Simulation summary

| Crystal | Symmetry | System | experiment | Theory | Result |
|---|---|---|---|---|---|
| FeMn₃Nb₂ | P6₃/mmc, No. 194 | - | - | DFT-r2SCAN | volume 14 Å3/atom |
| Os₂BaO₆ | Fm-3m, No. 225 | - | - | DFT-r2SCAN | volume 13 Å3/atom |
| IrFe₂ | I4/mmm, No. 139 | - | - | DFT-r2SCAN | volume 13 Å3/atom |
| La₂Sr₃I₁₂ | P6/m, No. 175 | - | - | DFT-HSE06 | calculated VBM–CBM gap 3.5 eV |
| TaAuBa₂O₆ | I4/mmm, No. 139 | - | - | DFT-r2SCAN | volume 15 Å3/atom |
| RuPS | P21/c | - | - | DFT-PBE | E_form -0.6 eV atom⁻¹ |
| VLi₂NaO₄ | Pmn2₁, No. 31 | - | - | DFT-PBE | density ρ 2.61 g/cm³; E_compound − E_competing phases -1 meV/atom; cohesive energy Ec 5.09 eV atom⁻¹ |
| ScSCl | F-43m, No. 216 | non-spin-polarized | - | r²SCAN+rVV10 | E_form -2.3 eV atom⁻¹ |
| Cu3Au-type PtMn₃ | - | - | - | DFT-PBE | E_form -0.2 eV atom⁻¹ |
| V6GeSe | Pm-3 | - | - | DFT-PBE | density ρ 7.13 g/cm³; E_compound − E_competing phases 12 meV/atom; cohesive energy Ec 5.17 eV atom⁻¹; total density of states (TDOS) at EF 0.48 per eV per atom |
| MnAgO₄ | Imma, No. 74 | - | MnAgO4 (P21/c): volume 13.95 Å³/atom (diffraction) | DFT-r2SCAN | volume 13 Å3/atom |
| Co₃Y₂ | Cmce, No. 64 | - | - | DFT-r2SCAN | E_form -0.1 eV atom⁻¹ |
| Pt₂Pd₇RuMn₂ | Cmmm, No. 65 | - | - | DFT-r2SCAN | E_form -0.2 eV atom⁻¹ |
| Cs₅S₂Cl | Pna2₁, No. 33 | - | - | DFT-HSE06 | calculated VBM–CBM gap 2.8 eV |
| Hg₃O₂F₂ | P-1, No. 2 | - | - | r²SCAN+D4 | E_form -0.9 eV atom⁻¹ |
| Ga₃V | I4/mmm, No. 139 | - | - | DFT-PBE | magnetic moment 0.0 μB/atom |